1. alumina [Cc, No. 9]: r2SCAN+rVV10 bulk modulus 81 GPa [lab value: Al2O3 (trigonal, R-3c): bulk modulus = 253 GPa]
2. CaPb3Se4 (calcium lead selenide) [Cmmm, No. 65]: DFT-r2SCAN bulk modulus 52 GPa
3. Y5BSe4 [I4/m]: r2SCAN+rVV10 bulk modulus 82 GPa
4. Li2BaBi2 [I4/mmm]: r2SCAN+rVV10 bulk modulus 30 GPa
5. CoCu3Ga6 intermetallic [P3m1, No. 156]: DFT-r2SCAN bulk modulus 117 GPa
6. Zr2AuSb3 (zirconium gold antimonide) [P-4m2, No. 115]: r2SCAN+rVV10 bulk modulus 90 GPa
7. CoNbO4 [C2/m]: r2SCAN+rVV10 bulk modulus 200 GPa
8. hexagonal GaTe [P63/mmc]: r2SCAN+rVV10 bulk modulus 26 GPa [lab value: GaTe (C2/m): bulk modulus = 30 GPa (lattice constants under pressure)]